DFT results

At the DFT-r2SCAN level, rhombohedral Ca3GeN3 (space group #148) shows a mean electron effective mass of 0.88 m_e.
At the DFT-r2SCAN level, rhombohedral Hf4Sn2B2C (space group #166) shows a formation energy of -0.8 eV/atom.
At the r²SCAN+rVV10, for the best-conducting or the mean polarisation level, Sr2PtGaGe2 (space group P-6m2) (wavelength: 633, thickness: 10) (remark: above a zero of ε1 at 1.35 eV that is too damped to count) shows an energy of the lowest plasmon for the best-conducting or the mean polarisation of 12.59 eV.
At the DFT-r2SCAN level, tetragonal thorium oxide telluride (space group #129) shows a theoretical Kane energy of the transition across the least direct gap of 0.00 eV.
According to DFT-r2SCAN, TlCuZrS3 (space group Cmcm) (remark: or more) has a hole mass in the heaviest direction of 50 mₑ.
At the DFT-PBEsol level, SrIn3Sn (space group I4mm) shows a formation energy of -0.3 eV/atom.
At the DFT-HSE06 level, monoclinic NaGeBr3 (space group #9) shows a theoretical least direct gap of 2.83 eV.
At the DFT-r2SCAN level, tetragonal intermetallic SrMgSn3 (space group #107) shows a width of the hyperbolic range of photon energy of 0.69 eV, a chroma C* of 6, a lightness L* of 80, a redness a* of -2, a yellowness b* of -5 and a least plasma energy over polarisations of 1.83 eV.
According to r²SCAN+rVV10, rhombohedral yttrium bismuth bromide YBiBr6 (space group #146) has a formation energy of -1.5 eV/atom.
According to DFT-r2SCAN, rhombohedral sodium metaniobate (space group #161) has a volume of 12 Å³/atom. In the lab, it shows a volume of 11.93 Å³/atom (84 K, diffraction).
At the DFT-r2SCAN level, rhombohedral magnesium osmium hydride Mg2OsH6 (space group #148) shows a volume of 8 Å³/atom.
According to DFT-r2SCAN, NaPd3H4 (space group P-43m) has a theoretical band gap of 0.0 eV.